Simulation summary

r2SCAN meta-GGA run on tetragonal MoNi₂Cu (P4/mmm), in the unit cell of MoPt₂Cu (remark: doubtful) finished: mean Fermi velocity = 3.379 10⁵ m/s
GFN1-xTB (tight binding) run on tetragonal germanium (Ge) (P4₃2₁2) finished: volume = 22.4 Å³/atom [measured: volume = 20.45 Å³/atom (diffraction)]
HSE06 hybrid DFT run on W3MoRh2 (Fmm2) finished: density of states within about 0.2 eV of the Fermi level = 0.680 states/eV per atom
DD-r2SCANH run on rhombohedral Sc₂ZnSnO₆ (R3), uniaxial strain ∥ [0001]: +2% finished: calculated band gap = 5.80 eV
SG4 run on tetragonal potassium azide finished: formation energy = -0.16 eV/atom [measured: formation enthalpy = -0.33 kcal/mol, or -0.00358 eV/atom]
HSE06 hybrid DFT run on trigonal In₂B₂AsP₃ (P3m1) finished: volume = 17.9 Å³/atom
DFT (PBEsol) run on Ca2InIO6 (R3) (remark: without LO-TO splitting) finished: highest zone-center phonon = 616 cm-1
r2SCAN+rVV10 run on rhombohedral Ge₂S₃ (R3̄), uniaxial strain ∥ [0001]: -2% finished: mean transverse strain = 0.260 %